First-principles data

Ba3S2Te (P-3m1, no. 164) (with the lattice vectors of Pb3S2Te) was studied in r2SCANh, where its computed band gap equals 1.7 eV.
Within HSE12s, ordered In0.5Ga0.5Se (Pmn21, no. 31) is found to have a computed band gap of 1.4 eV.
In the lab, unstrained MgTe (F-43m) shows a band gap of 3.5 eV (quoted in the Experimental column of Table 1). Within DSH, MgTe (F-43m, no. 216) ([001] axis strained uniaxially by +2.4%) is found to have a computed band gap of 3.7 eV.
Within Hartree-Fock, CSbO3 (R-3m, no. 166) (with the lattice vectors of CBiO3) is found to have a computed band gap of 8.6 eV.
AgMgCl3 (P-31m, no. 162) (-1.2% biaxial strain parallel to (11-20)) was studied in HSE06, where its computed band gap equals 4.6 eV.
Within RS-DDH, LuSbO4 (P2/c) is found to have a computed band gap of 4.9 eV.
ZnCdBe2Te4 (P3m1, no. 156) was studied in HSE06, where its computed band gap equals 2.1 eV.
Within SCAN+rVV10, ordered Sc0.5Ga0.5N (R-3m, no. 166) ([11-20] axis strained uniaxially by +0.8%) is found to have a computed band gap of 1.8 eV.
Pb2Na2Se3 (C2/m, no. 12) was studied in DD-PBE0, where its computed band gap equals 2.0 eV.
Within HSE06, PbLi2S3 (Imm2, no. 44) is found to have a computed band gap of 1.9 eV.
ordered Zr0.5Ti1.5C (Pm, no. 6) was studied in HSE06, where its computed band gap equals 0.0 eV.
B7NAs6 (I-4m2, no. 119) was studied in evGW@r2SCAN, where its computed band gap equals 1.1 eV.
Ni2BaSi (R-3m, no. 166) was studied in HSE06, where its computed band gap equals 0.0 eV.
SrCaAu2Zn (Imm2) was studied in r2SCAN-L, where its computed band gap equals 0.0 eV.
CaRbCsCl4 (I4mm, no. 107) (-2.4% biaxial strain parallel to (001)) was studied in r2SCANh+SOC, where its computed band gap equals 6.5 eV.
Within HSE06, Sc6CoNi3Zn2 (I4mm) (+1.6% biaxial strain in the (001) plane, other dimensions held) is found to have a computed band gap of 0.0 eV.
Measurements on unstrained BaSi2 (Pnma) find a band gap of 1.3 eV. Within HSEsol, trigonal BaSi2 (-1.5% biaxial strain parallel to (0001)) is found to have a computed band gap of 0.0 eV.
AlNaP2Se3S3 (P1, no. 1) was studied in r2SCAN+D3(BJ), where its computed band gap equals 2.6 eV.
Mo2AgLaO8 (I-4, no. 82) (under 10 GPa) was studied in r2SCAN, where its computed band gap equals 2.4 eV.
Au2Nb (P6/mmm, no. 191) was studied in HSE06, where its computed band gap equals 0.0 eV.
Within HSEsol+SOC, CdY4La (P4/mmm, no. 123) is found to have a computed band gap of 0.0 eV.
WAs2 (C2/m, no. 12) ([010] axis strained uniaxially by +2%) was studied in HSE06, where its computed band gap equals 0.0 eV.
NaK2P (F-43m, no. 216) was studied in PBE0-1/3, where its computed band gap equals 2.8 eV.
Within HSE06, Cd3MnSe4 (R3m) (remark: not the ground state) is found to have a computed band gap of 1.3 eV.
ZnAg2SiO4 (I-4, no. 82) was studied in HSEsol, where its computed band gap equals 2.0 eV.
CuK4CsO2S (P4/mmm, no. 123) (with the lattice vectors of RbK4CuO2S) was studied in GW (G0W0 from PBEsol), where its computed band gap equals 2.7 eV.
AlInSTe (Pm, no. 6) (+1% (001) biaxial strain, out-of-plane dimension fixed) was studied in PBEsol, where its computed band gap equals 0.8 eV.
Experimentally, CuBS2 (I-42d) has a band gap of 3.61 eV (powder, UV-Vis diffuse reflectance). Within revPBE0, chalcopyrite CuBS2 is found to have a computed band gap of 3.5 eV.
InAg2PdCo (P3m1, no. 156) was studied in TASK, where its computed band gap equals 0.0 eV.
Measurements on unstrained Co2Nb (MgCu2 type, Fd-3m) find a band gap of 0 eV (a metal, no gap). cubic Laves phase Co2Nb (+1% biaxial strain parallel to (001)) was studied in HSE06, where its computed band gap equals 0.0 eV.
ordered AlP0.4Sb0.6 (Imm2, no. 44) was studied in HSE06, where its computed band gap equals 1.3 eV.
Experimentally, PdCoO2 (R-3m) at ambient pressure has a band gap of 0 eV (a metal, no gap). Within PBEsol+DMFT, delafossite PdCoO2 (R-3m) (at 7.5 GPa) is found to have a computed band gap of 0.0 eV.